First-principles data

formula	space group	case	experiment	functional	remark	result
HgRhF6	No. 148	-	-	r²SCANh	doubtful	calculated widest DOS gap near the Fermi level E_F 1.447 eV
Mg3Cd2HgTe6	No. 8	neutral Vac_Te defect (site 3 of 6), 36-atom host supercell	-	M06-2X	-	calculated widest DOS gap near the Fermi level E_F 3.912 eV; calculated HOMO-LUMO gap 3.912 eV
rock-salt YN	No. 225	Br_N defect, 1 of 16 replaced	undoped YN (Fm-3m): band gap 1.5 eV	r2SCAN	-	calculated widest DOS gap near the Fermi level E_F 0.513 eV; calculated HOMO-LUMO gap 0.000 eV
Na2SrO2	No. 164	Ba_Sr defect, 1 of 6 replaced	-	HSE06	-	calculated widest DOS gap near the Fermi level E_F 4.220 eV; calculated HOMO-LUMO gap 4.220 eV
K2RuBr6	No. 12	neutral Vac_Br defect (2-fold site), 36-atom host supercell	-	HSE06	doubtful	calculated widest DOS gap near the Fermi level E_F 0.420 eV
RbGeFBr2	No. 11	neutral Vac_F defect, 40-atom host supercell	-	HSE06	-	calculated widest DOS gap near the Fermi level E_F 2.169 eV; calculated HOMO-LUMO gap 2.169 eV; total magnetic moment per cell 1 μB; maximum local spin moment 0.389 μB
HfGe2SiO8	Pm	neutral Si vacancy, 48-atom cell	-	HSE06	doubtful: a hybrid seldom loses a moment, so this one has probably kept a false state from its start	calculated widest DOS gap near the Fermi level E_F 1.831 eV; calculated HOMO-LUMO gap 1.601 eV; total magnetic moment per cell 0.000 μB; maximum local spin moment 0.676 μB
Y2Si2O7	P21/m	-	-	RS-DDH	-	calculated widest DOS gap near the Fermi level E_F 8.481 eV; calculated HOMO-LUMO gap 8.481 eV
Na3Ca3AlAs4	P63mc	P substituting for As (4-fold site), 1 in 16	-	PBEsol	-	calculated widest DOS gap near the Fermi level E_F 0.916 eV; calculated HOMO-LUMO gap 0.916 eV
Y2ZnO4	C2/m	-	-	PBEsol	-	calculated widest DOS gap near the Fermi level E_F 3.127 eV; calculated HOMO-LUMO gap 3.127 eV
In7P2Sb5	P1	Te substituting for Sb (site 5 of 5), 1 in 10	-	HSE06	-	calculated widest DOS gap near the Fermi level E_F 0.206 eV; calculated HOMO-LUMO gap 0.000 eV
Cu2CdSnS4	Pmn21	Hg substituting for Cd, 1 in 4	undoped Cu2CdSnS4 (I-42m): optical gap 1.37 eV	GW (G0W0@r²SCAN)	-	calculated widest DOS gap near the Fermi level E_F 0.222 eV; calculated HOMO-LUMO gap 0.222 eV
SnZrBr6	C2/m	Sb substituting for Sn, 1 in 4	-	DD-RSH-CAM	-	calculated widest DOS gap near the Fermi level E_F 2.238 eV; calculated HOMO-LUMO gap 2.238 eV; total magnetic moment per cell 1 μB; maximum local spin moment 0.493 μB
BeTe	F-43m	S substituting for Te, 1 in 27	undoped BeTe (zincblende, F-43m): band gap 2.7 eV	HSE06	-	calculated widest DOS gap near the Fermi level E_F 2.742 eV; calculated HOMO-LUMO gap 2.742 eV
Cs3HSe2O8	C2/m	-	-	DD-RSH-CAM	-	calculated widest DOS gap near the Fermi level E_F 9.304 eV; calculated HOMO-LUMO gap 9.304 eV
Cu3Nb2O8	P-1	-	Cu3Nb2O8 (P-1): band gap 2.5 eV (film, 145 nm, 295 K, UV-vis absorption edge)	HSE06	not the ground state; doubtful	calculated widest DOS gap near the Fermi level E_F 2.859 eV
In3Ga5Se5S3	No. 156	neutral S_Se defect (site 2 of 5), 64-atom host supercell	-	B1WC	-	calculated widest DOS gap near the Fermi level E_F 1.570 eV; calculated HOMO-LUMO gap 1.570 eV
La2PbCl2	No. 164	neutral Cl_Pb defect, 30-atom host supercell	-	rVV10	-	calculated widest DOS gap near the Fermi level E_F 0.279 eV; calculated HOMO-LUMO gap 0.000 eV
Ca2GeS4	No. 40	-	-	HSE06	-	calculated widest DOS gap near the Fermi level E_F 3.649 eV; calculated HOMO-LUMO gap 3.649 eV
orthorhombic MgGeN2	Pna21	Bi substituting for Ge, 1 in 8	MgGeN2 (Pna21): band gap 4.28 eV (film, optical transmittance)	DD-PBE0	-	calculated widest DOS gap near the Fermi level E_F 1.655 eV; calculated HOMO-LUMO gap 1.422 eV; total magnetic moment per cell 0.999 μB; maximum local spin moment 0.216 μB
ZrTiSe2Te2	-	atomically thin sheet	-	HSEsol	doubtful	calculated widest DOS gap near the Fermi level E_F 0.345 eV
NaCaIrH6	No. 216	-	-	HSE06	-	calculated widest DOS gap near the Fermi level E_F 4.818 eV; calculated HOMO-LUMO gap 4.818 eV
K2InBiCl6	No. 146	-	-	DD-r²SCANH	-	calculated widest DOS gap near the Fermi level E_F 4.352 eV; calculated HOMO-LUMO gap 4.352 eV
Ba5B4O10F2	No. 15	Be_B defect (site 2 of 2), 1 of 8 replaced	-	r2SCAN	-	calculated widest DOS gap near the Fermi level E_F 3.902 eV; calculated HOMO-LUMO gap 1.401 eV